Calculated properties

With PBEsol+SOC, we obtain for the (110) face of cubic intermetallic UCo (I2$_1$3, No. 199) (8.8 Å thick) (remark: doubtful) a net moment of 0.16 μB per atom.

Calculations on orthorhombic LuFeO$_3$ with HSE12s yield a calculated band gap of 3.32 eV. Experimentally, it has a band gap of 2.06 eV (orthorhombic perovskite, powder, UV-vis absorbance).

Calculations on rhombohedral chromium rhodium carbide (Cr$_2$Rh$_2$C) (R$\bar{3}$m, No. 166) with DFT (r2SCAN) yield an energy of formation of -0.04 eV per atom.

Calculations on orthorhombic strontium calcium mercury arsenide (SrCaHgAs$_2$) (Cmc2$_1$, No. 36) with PBEsol+D3 (remark: doubtful: the gap is so narrow that the bands may be inverted) yield a hole mass (harmonic mean over directions) of 0.088 m_e.

Calculations on a (100) film of CaPt2Ga2 (about 8 Å thick (on the ordered crystal's own axes), with Eu for the outermost Ca) with DFT (PBEsol) yield a net moment of 0.71 μB per atom.

With HISS, we obtain for the (11$\bar{2}$0) face of rhombohedral titanium palladium nitride (Ti$_2$PdN) (R$\bar{3}$m, No. 166) (5.9 Å thick) (remark: doubtful: it includes the strain energy of another functional's geometry) a surface energy of 2.15 J/m².

With DFT (r2SCAN), we obtain for the (001) face of tetragonal intermetallic Ta$_8$Au (I4/mmm, No. 139) (3.4 Å thick) a mean distance to the nearest neighbour of 2.613 Å, a distance between the film's outermost nuclei of 1.676 Å and a shortest distance between two atoms of 2.472 Å.

With HSE03+SOC, we obtain for a 2D form of rhombohedral magnesium aluminum selenide (MgAl$_2$Se$_4$) (R$\bar{3}$m, No. 166) (2-layer) a calculated smallest direct gap of 1.890 eV and a hole mass (harmonic mean over directions) of 0.493 m_e.

Calculations on orthorhombic intermetallic Ni$_5$Sn$_3$ (Cmmm, No. 65) with DFT (r2SCAN) yield a density of states within about 0.4 eV of the Fermi level of 0.521 states/eV per atom.

With r2SCAN+D3(BJ)-ATM, we obtain for orthorhombic barium calcium zinc sulfide (BaCaZnS$_3$) (Cmcm, No. 63) a calculated widest gap near the Fermi level of 2.520 eV and a calculated gap between filled and empty levels of 2.520 eV.

With DFT (PBEsol), we obtain for a neutral Mg-on-In antisite (site 2 of 2) in MgIn2VO6 (R3) (40-atom cell) a density of states within about 0.4 eV of the Fermi level of 0.326 states/eV per atom, a spin polarisation near the Fermi level of 89.94 %, a net spin moment of the cell of 3 μB and a largest spin moment on one atom of 0.727 μB.

Calculations on the (0001) face of rhombohedral intermetallic MgPd$_4$Sn$_2$ (R$\bar{3}$m, No. 166) (7.2 Å thick) with HISS yield a density of states within about 0.2 eV of the Fermi level of 0.363 states/eV per atom.

Calculations on the (110) face of orthorhombic hafnium titanium niobium silicide (HfTiNbSi$_6$) (Imm2, No. 44) (4.6 Å thick) with hybrid DFT (HSE06) yield a calculated band gap of 0.00 eV.

Calculations on cadmium at the zinc position in trigonal scandium cobalt zinc germanide (ScCo$_2$ZnGe$_2$) (P$\bar{3}$m1, No. 164) (1 out of 6) with WC (remark: doubtful: it includes the strain energy of another functional's geometry) yield a substitution energy of 1.21 eV.

With B3LYP, we obtain for monoclinic OsSbTe (P2$_1$/c, No. 14) a calculated band gap of 1.89 eV.

Calculations on tetragonal intermetallic HfPd$_5$Al (P4/mmm, No. 123) with HSEsol yield an elastic constant C33 of 256.6 GPa, an elastic constant C44 of 84.93 GPa and a Poisson's ratio (Hill average) of 0.315.